MnZnO2 (11-20) (space group P-6m2, no. 187) (3.6 Å thick) was studied in WC (remark: not the ground state), where its magnetic moment equals 1.24 μB/atom.
CoPd (100) (space group C2/m, no. 12) (17.4 Å thick) was studied in r2SCAN, where its magnetic moment equals 1.18 μB/atom.
A sheet of VSnS3Se (space group P21/m, no. 11) (1 layer thick) was studied in PBE+D3(BJ), where its magnetic moment equals 0.14 μB/atom.
A (100) film of VO2 (about 9 Å thick) was studied in PBEsol+U, where its magnetic moment equals 0.33 μB/atom.
The (001) surface of FeMoSi2 (space group P21) (4.7 Å film) was studied in PBE, where its magnetic moment equals 0.64 μB/atom.
Within LDA, a (0001) film of CoCu2 (about 13 Å thick ({111} on the underlying cubic axes)) is found to have a magnetic moment of 0.52 μB/atom.
Within PBEsol, face-centered cubic Ni (111) (14.0 Å thick) is found to have a magnetic moment of 0.62 μB/atom.
In the lab, Fe (Im-3m) shows a saturation moment per atom of 2.22 μB (magnetization). bcc Fe (space group Im-3m, no. 229) was studied in r2SCAN, where its magnetic moment equals 2.64 μB/atom.
Within rev-vdW-DF2, FeBi2Se4 (space group R-3m, no. 166) is found to have a magnetic moment of 0.57 μB/atom.
Within PBEsol, the (110) surface of rock-salt CrN (space group Fm-3m) (4.3 Å film) (remark: not the ground state) is found to have a magnetic moment of 1.01 μB/atom.
B20 MnSi (001) (space group P213, no. 198) (6.7 Å thick) was studied in BLYP, where its magnetic moment equals 0.84 μB/atom.
Within PBEsol, a (001) film of MnSe (~8 Å thick, outermost Mn replaced by Zn) is found to have a magnetic moment of 0.73 μB/atom.
HfVO4 (space group Pc, no. 7) was studied in AM05, where its magnetic moment equals 0.17 μB/atom.
Within PBEsol, HfTi2VO8 (space group P2, no. 3) is found to have a magnetic moment of 0.08 μB/atom.
VGaSb (0001) (space group P3112, no. 151) (9.3 Å thick) was studied in PBEsol, where its magnetic moment equals 0.26 μB/atom.
Within r2SCAN, MnPtS4 (space group P2/m, no. 10) is found to have a magnetic moment of 0.50 μB/atom.
Within PBE, Fe2CoNi (110) (space group Pmmm, no. 47) (4.1 Å thick) is found to have a magnetic moment of 2.04 μB/atom.
When MnFeB2 (alloy, Pnma) is measured, the saturation moment per atom is 0.6816 μB (magnetometry). MnFeB2 (space group Pmn21, no. 31) was studied in PBEsol, where its magnetic moment equals 0.77 μB/atom.
hcp Co (0001) (9.9 Å thick) was studied in PBE, where its magnetic moment equals 1.65 μB/atom.
Within PBEsol, ScTiAl2O6 (space group R3, no. 146) is found to have a magnetic moment of 0.10 μB/atom.
Ru3Co (001) (space group C2/m, no. 12) (13.7 Å thick) was studied in LDA, where its magnetic moment equals 0.12 μB/atom.
PdNi (10-10) (space group R-3m, no. 166) (5.4 Å thick) was studied in PBEsol, where its magnetic moment equals 0.55 μB/atom.
L12 Fe3Ga (111) (8.4 Å thick) was studied in LDA, where its magnetic moment equals 1.46 μB/atom.
Within PBEsol, CoPd2Ni (space group R3m, no. 160) is found to have a magnetic moment of 0.81 μB/atom.
Within rVV10, a sheet of Fe2P2S3Se3 (space group Cm, no. 8) (1 layer thick) is found to have a magnetic moment of 0.77 μB/atom.
A (010) film of FeSb2 (~13 Å thick, outermost Sb replaced by Sn) was studied in r2SCAN, where its magnetic moment equals 0.39 μB/atom.
A sheet of PbMnCl2I2 (space group P2/m, no. 10) (2-layer-thick film) was studied in PBE+D3(BJ), where its magnetic moment equals 0.83 μB/atom.
Within PBEsol, CsMnP (100) (space group P4/nmm, no. 129) (9.5 Å thick) is found to have a magnetic moment of 0.69 μB/atom.
As measured, FeCo2O4 (Fd-3m) has a saturation moment per atom of 0.143 μB (spinel). Within RPBE, spinel FeCo2O4 is found to have a magnetic moment of 0.57 μB/atom.
A sheet of InCr3O4Cl4 (space group Pmm2) (2 layers) was studied in rVV10, where its magnetic moment equals 0.75 μB/atom.
Within revPBE, the (001) surface of NiO (space group Fm-3m) (12.6 Å film) (remark: not the ground state; doubtful) is found to have a magnetic moment of 0.86 μB/atom.
Within PBE, CrAu4 (space group I4/m, no. 87) is found to have a magnetic moment of 0.78 μB/atom.